Calculated properties

Within DFT-PBE, cubic Ag$_{2}$O(111) surface (11.1 Å thick) is found to have an ionization energy of 5.07 eV.
Within rSCAN, wurtzite HgS(11$\bar{2}$0) surface (4.2 Å thick) is found to have an ionization energy of 5.89 eV. In experiments on HgS (phase not stated), the ionisation energy is 5.9 eV (photoelectric threshold).
The (001) surface plane of karrooite (Ti$_{2}$MgO$_{5}$) (15.0 Å thick) was studied in WC, where its ionization energy equals 5.92 eV.
A sheet of Mg2Br3Cl was studied in DFT-r2SCAN, where its ionization energy equals 7.06 eV.
A nanosheet of Ga$_{2}$TeSe (P3m1) (4-layer slab) was studied in HSE06@PBE, where its ionization energy equals 5.03 eV.
The (11-20) surface of Ga2NP (R3m) (7.0 Å film) was studied in DFT (LDA), where its ionization energy equals 5.51 eV.
A nanosheet of tungsten molybdenum selenide WMoSe$_{4}$ (C2/m) (3-layer slab) was studied in DFT-r2SCAN, where its ionization energy equals 5.15 eV.
Within DFT-PBE, the (001) surface plane of sodium tin sulfide Na$_{4}$SnS$_{4}$ (P$\bar{4}$2$_{1}$c) (6.9 Å thick) is found to have an ionization energy of 5.65 eV.
The (100) surface plane of magnesium zinc mercury telluride MgZnHgTe$_{3}$ (Imm2) (11.2 Å thick) was studied in r2SCAN+D3(BJ), where its ionization energy equals 5.41 eV.
Within HSE06@PBE, a neutral Te vacancy (next to 3 Ga) in a sheet of InGaTe2 (36-atom cell) (remark: doubtful) is found to have an ionization energy of 5.37 eV.
Within DFT-PBE, the (110) surface plane of cadmium telluride CdTe (4.7 Å thick) is found to have an ionization energy of 5.42 eV. Measurements on it find an ionisation energy of 5.8 eV ((110) face).
Within MS2, AlGaNP(11$\bar{2}$0) surface (P3m1) (5.2 Å thick) is found to have an ionization energy of 5.52 eV.
Within r2SCAN+rVV10, a nanosheet of lead bromide PbBr$_{2}$ (P3m1) (2-layer slab) is found to have an ionization energy of 7.15 eV.
Within DFT-PBE, the (11-20) surface of NaKCl2 (R-3m) (10.6 Å film) is found to have an ionization energy of 5.94 eV.
Within HSE06@PBE, a nanosheet of orthorhombic SnSe (Pnma) (4-layer slab) is found to have an ionization energy of 4.61 eV. As measured, SnSe (orthorhombic (GeS-type, Pnma)) has an ionisation energy of 4.92 eV ((100) face, XPS secondary cut-off).
Within PBE+D3, 2H-AlP(10$\bar{1}$0) surface (10.0 Å thick) is found to have an ionization energy of 5.72 eV.
Within DFT-r2SCAN, NbTaAsP(010) surface (Pc) (14.5 Å thick) is found to have an ionization energy of 4.03 eV.
The (11-20) surface of Al3PAs2 (P3m1) (9.9 Å film) was studied in HSE03, where its ionization energy equals 5.81 eV.
The (11$\bar{2}$0) surface plane of magnesium mercury telluride MgHgTe$_{2}$ (R3m) (6.9 Å thick) was studied in DFT-PBEsol, where its ionization energy equals 5.26 eV.
Within DFT-PBE, alpha-Ga$_{2}$O$_{3}$(0001) surface (R$\bar{3}$c) (6.7 Å thick) is found to have an ionization energy of 7.13 eV.
Within DFT-PBEsol, the (11-20) surface of ScGaAlN3 (P3m1) (4.6 Å film) is found to have an ionization energy of 4.16 eV.
Within r2SCAN+D4, Si$_{3}$C(11$\bar{2}$0) surface (P3m1) (3.4 Å thick) is found to have an ionization energy of 4.75 eV.
A nanosheet of tungsten titanium molybdenum sulfide WTiMoS$_{6}$ (Cm) (2-layer slab) was studied in PBE+D3(BJ) (remark: doubtful), where its ionization energy equals 6.00 eV.
Within DFT-PBEsol, the (10$\bar{1}$1) surface plane of titanium oxide TiO$_{2}$ (P6$_{2}$22) (3.9 Å thick) is found to have an ionization energy of 7.48 eV. Experiment gives TiO2 (phase not stated) an ionisation energy of 7.3 eV.